DFT results

La₄ZnCd₂HgSi₄ (No. 5), at a pressure of 6 GPa by r²SCAN => a 6.053 angstrom, length of lattice vector b 14.98 angstrom, length of lattice vector c 6.050 angstrom, calculated density 7.018 g/cc, average nearest-neighbor distance 2.700 angstrom, distance from silicon to the closest atom in its first coordination shell 2.359 angstrom
sinoite (Si₂N₂O) by HSE => a 8.887 angstrom, length of lattice vector b 5.505 angstrom, length of lattice vector c 4.856 angstrom, calculated density 2.801 g/cc, average nearest-neighbor distance 1.661 angstrom, distance from oxygen to the closest atom in its first coordination shell 1.622 angstrom; vs experiment: a = 8.871, b = 5.491, c = 4.85 Å (diffraction, on the paper's own axes), density 2.8 g/cm³ (theoretical (fully dense) density)
LuVNO (No. 123), (001) in-plane biaxial strain of +1.5% by HSE => a 3.302 angstrom, length of lattice vector c 4.460 angstrom, calculated density 8.736 g/cc, average nearest-neighbor distance 2.230 angstrom, distance from oxygen to the closest atom in its first coordination shell 2.230 angstrom, maximum first-shell bond length around oxygen 2.335 angstrom
ZrNb₂Mn (No. 123) by r²SCAN => a 3.085 angstrom, length of lattice vector c 7.293 angstrom, calculated density 7.944 g/cc, average nearest-neighbor distance 2.748 angstrom, distance from niobium to the closest atom in its first coordination shell 2.641 angstrom, maximum first-shell bond length around niobium 3.085 angstrom
6R-TaSe2 (R3m), +1% biaxial strain in the (0001) plane by r2SCAN+D3(BJ) => a 3.501 angstrom, length of lattice vector c 37.71 angstrom, calculated density 8.436 g/cc, average nearest-neighbor distance 2.597 angstrom, distance from selenium to the closest atom in its first coordination shell 2.593 angstrom, maximum first-shell bond length around selenium 2.603 angstrom; vs experiment: unstrained TaSe2 (6R, R3m): a = 3.455 Å; unstrained TaSe2 (α): density 8.6 g/cm³
MnAu₅ (No. 59), (100) in-plane biaxial strain of -1.2% by GGA-PBEsol => a 3.961 angstrom, length of lattice vector b 8.662 angstrom, length of lattice vector c 5.773 angstrom, calculated density 17.43 g/cc, average nearest-neighbor distance 2.815 angstrom, distance from manganese to the closest atom in its first coordination shell 2.815 angstrom
2H-BaNiO₃, (112̄0) in-plane biaxial strain of +1% by HSE => a 5.678 angstrom, length of lattice vector c 4.826 angstrom, calculated density 6.062 g/cc, average nearest-neighbor distance 2.054 angstrom, distance from nickel to the closest atom in its first coordination shell 1.863 angstrom, maximum first-shell bond length around nickel 1.864 angstrom; vs experiment: unstrained BaNiO3 (hexagonal, P63/mmc): a = 5.629, c = 4.811 Å